Calculated properties

La4Ni3O10Pt (space group P-1, no. 2), biaxially strained by -1% in the (001) plane
functional: HSE06
calculated band gap: 2.80 eV

Cd2Al3GaTe8 (space group C2)
functional: M06-2X
calculated band gap: 4.73 eV

Co4IrRu (space group C2/m, no. 12)
functional: HSE03
remark: doubtful: the cells may be in different spin or electronic states, so their differences needn't come from the stated change
density of states within about 0.2 eV of the Fermi level: 0.539 states/eV per atom
spin polarisation near the Fermi level: -46.51 %
largest spin moment on one atom: 2.233 μB

OSiSr3 (space group Pnma, no. 62), strained +2.25% in shear between [010] and [001]
functional: PBEsol0
calculated smallest direct gap: 1.337 eV
lab value: OSiSr3 (Pnma): optical gap = 0.84 eV (from a Tauc plot for a direct gap, at room temperature, by diffuse reflectance, on a pressed powder)

VFeCoGa (space group F-43m), -0.8% uniaxial strain along [001]
functional: WC
net magnetic moment: 0.24 μB/atom

AsN9 (space group R-3, no. 148)
functional: r²SCAN+D3(BJ)
mean electron effective mass: 6.32 m_e

Be2STe3Zn2 (space group Pmm2, no. 25), under an applied pressure of 2 GPa
functional: mBJ
hole mass (harmonic mean over directions): 0.386 m_e
median energy of the optical transitions: 5.787 eV

Ge4Ti3Zr2 (space group P2_1/c, no. 14)
functional: PET-OMat-S (machine-learned potential)
shear modulus (Hill average): 82.33 GPa
Young's modulus (Hill average): 203.1 GPa
Poisson's ratio (Hill average): 0.234
longitudinal speed of sound in a polycrystal: 5.991 km/s
transverse speed of sound in a polycrystal: 3.532 km/s
elastic Debye temperature: 451.1 K

As4CaMg5 (space group P-3m1, no. 164)
functional: mBJ
hole mass (harmonic mean over directions): 0.312 m_e

CuMnSc4Se8 (space group R3m, no. 160)
functional: r2SCAN
net magnetic moment: 0.29 μB/atom

As2Be4NaP (space group C2/m, no. 12)
functional: SevenNet-0 (machine-learned potential)
volume: 15.2 Å³/atom

Al2N4SnZn (space group I-42m, no. 121)
functional: PBEsol
bulk modulus: 175 GPa

NaSbTe2 (space group R3m, no. 160)
functional: PBE0
calculated band gap: 1.54 eV
lab value: NaSbTe2 (alloy, Fm-3m): band gap = 0.47 eV

HfMn2Ni9 (space group P4/mmm, no. 123), -1.5% [100] uniaxial strain
functional: PBEsol
net magnetic moment: 0.73 μB/atom

CdMg2S4Zn (space group P3m1, no. 156), P3m1-ordered, unlike-pair fraction 40%
functional: HSE06
lattice constant a: 4.006 Å
lattice constant c: 13.04 Å
density: 3.249 g/cm³
mean distance to the nearest neighbour: 2.425 Å

AlAuCuInTe4 (space group I-4, no. 82)
functional: r²SCAN+rVV10+SOC
volume: 29.6 Å³/atom

BGa2InSb4 (space group R3m, no. 160), under an applied pressure of 1 GPa
functional: r2SCAN
change in volume: -1.728 %

AgCu2O4 (space group Imma, no. 74)
functional: PBEsol
volume: 12.5 Å³/atom

barium tin oxide (BaSnO3) (space group Pm-3m, no. 221), under an applied pressure of 12 GPa
functional: r2SCAN
volume: 13.3 Å³/atom
lab value: BaSnO3 (Pm-3m) at ambient pressure: volume = 13.87 Å³/atom (diffraction)

Al3As4Ga3P2 (space group P3m1, no. 156)
functional: GFN1-xTB (tight binding)
bulk modulus: 61 GPa

3R-MoSSe (space group R3m)
functional: rev-vdW-DF2
density: 6.008 g/cm³
mean distance to the nearest neighbour: 2.456 Å
lattice constant a: 3.238 Å
lattice constant c: 18.91 Å
mean distance from the Mo site to its 6 nearest neighbours: 2.476 Å

Co3Ni (space group P4/mmm, no. 123)
functional: MEAM (force field)
volume: 11.0 Å³/atom

ZrTe2 (space group P63/mmc)
functional: vdW-DF3-opt1
remark: doubtful: it includes the strain energy of another functional's geometry
formation energy: -0.80 eV/atom
lab value: ZrTe2 (P-3m1): formation enthalpy = -294.1 kJ/mol (powder, 298.15 K, fluorine combustion calorimetry)

Sc4S3 (space group R-3m)
functional: r²SCAN+rVV10
formation energy: -1.89 eV/atom